First-principles data

* orthorhombic Ta-Mo compound Ta<sub>2</sub>Mo<sub>3</sub> (space group Fmmm): HSEsol V/N 16.0 Å³/atom
* hexagonal calcium palladium silver phosphide Ca<sub>2</sub>PdAgP<sub>2</sub> (space group P-6m2), on the lattice of Ca2PdCuP2: rVV10 N(E) within ~0.2 eV of E<sub>F</sub> 0.196 states/eV per atom
* TaCu3Zn2 (space group P4/mmm): AM05 N(E) within ~0.4 eV of E<sub>F</sub> 0.425 states/eV per atom
* CsPbCO3F (space group P-6m2), +1.5% biaxial strain in the (0001) plane, other dimensions held: PBEsol+SOC energy relative to the unstrained structure 2.749 meV atom⁻¹, average in-plane stress (tensile positive) 1.593 GPa
* cubic BaF<sub>2</sub>: hybrid DFT (HSE06) calculated electronic band gap 8.78 eV; vs experiment: band gap 10.5 eV
* tetragonal YRu<sub>2</sub>GeSi (space group I4mm), +3% biaxial strain in the (001) plane, other dimensions held: DFT-PBEsol (remark: doubtful: the average over energy may be far from the value at the Fermi level itself, and can even change the other way) N(E) within ~0.2 eV of E<sub>F</sub> 0.482 states/eV per atom
* tetragonal lithium magnesium aluminum oxide LiMg<sub>2</sub>AlO<sub>4</sub> (space group I-42m): TASK calculated minimum vertical band gap 6.887 eV
* cubic SrPbAlTaO<sub>6</sub> (space group F-43m): DFT-PBEsol bulk modulus B 186 GPa
* orthorhombic AgAlSeTe (space group I2<sub>1</sub>2<sub>1</sub>2<sub>1</sub>): DD-r²SCANH calculated minimum vertical band gap 2.421 eV
* tetragonal Na-Sr-Mg-Bi compound Na<sub>2</sub>SrMgBi<sub>2</sub> (space group P-4m2): PBE0 calculated electronic band gap 1.13 eV
* tetragonal Lu-Ta-Ru compound LuTa<sub>2</sub>Ru<sub>3</sub> (space group P4/mmm): OFR2 calculated electronic band gap 0.00 eV
* orthorhombic Li<sub>5</sub>NBr<sub>2</sub> (space group Immm): PET-OMAD-S (machine-learned potential) V/N 16.8 Å³/atom
* stannite Cu<sub>2</sub>MnSnSe<sub>4</sub>, +2% biaxial strain in the (001) plane: hybrid DFT (HSE06) largest atomic spin magnetic moment 4.570 μ_B, energy relative to the unstrained structure 3.795 meV atom⁻¹, average in-plane stress (tensile positive) 1.241 GPa
* Li2ScAlO4 (space group I-42m): DFT-PBEsol lowest zone-center optical phonon frequency (negative if imaginary) 257.8 cm-1, mean electronic dielectric constant ε<sub>∞</sub> 3.327, orientation-averaged phonon thermal conductivity at room temperature 16.40 W/(m K), basal-plane (⊥ c) lattice thermal conductivity at room temperature 18.54 W/(m K), lattice thermal conductivity κ<sub>L</sub> along c at room temperature 12.12 W/(m K), direction-averaged lattice contribution to the thermal conductivity at room temperature with every element isotopically pure 16.50 W/(m K)
* Mg4Zn4S5Se3 (space group P3m1): DFT (r2SCAN) calculated electronic band gap 2.25 eV
* tetragonal Pt<sub>2</sub>Si: MS1 V/N 15.2 Å³/atom; vs experiment: volume 15.49 Å³/atom (diffraction)